Calculated properties

We ran GGA-PBE on tetragonal Zn₂SSe (#115) ((110) in-plane biaxial strain of -1.5%) and found that its lowest optical phonon at the zone centre (negative if imaginary) is 77.28 cm⁻¹, its mean electronic relative permittivity is 6.594 and its long-wavelength refractive index (mean over directions) is 2.568. When tetragonal Fe₂CrHf (#123) is calculated with GGA-PBEsol, the density of states within about 0.2 eV of the Fermi level is 1.072 states/eV per atom and the mean Fermi velocity is 2.150 10⁵ m/s. When trigonal Ga₅CdLi₆ (#156) is calculated with SevenNet-0 (machine-learned potential), the formation energy is -0.3 eV/atom. In experiments on MnRh (Pm-3m), a = 3.051 Å (CsCl type (B2), X-ray diffraction). We ran GGA-PBEsol on B2 MnRh and found that its density is 9.823 g/cm³, its mean distance to the nearest neighbour is 2.588 Å, its lattice constant a is 2.988 Å and its mean distance from the Mn site to its 8 nearest neighbours is 2.588 Å. In experiments on unstrained Al2O3 (R-3c), the volume is 8.47 Å³/atom (300 K, diffraction). We ran GGA-PBE on Al2O3 (R3m) (+0.75% uniaxial strain along [11-20]) and found that its volume is 9 Å³/atom. We ran rigid-ion Morse (force field) on Ruddlesden–Popper Sn₂Ba₃O₇ (remark: without LO-TO splitting) and found that its highest zone-center phonon frequency is 674 cm-1. We ran HSEsol on a 2D form of PbSnF₈ and found that its theoretical band gap is 4.5 eV. We ran GGA-PBE on tetragonal WTeO₆ (#99) and found that its mean electron effective mass is 0.25 m_e.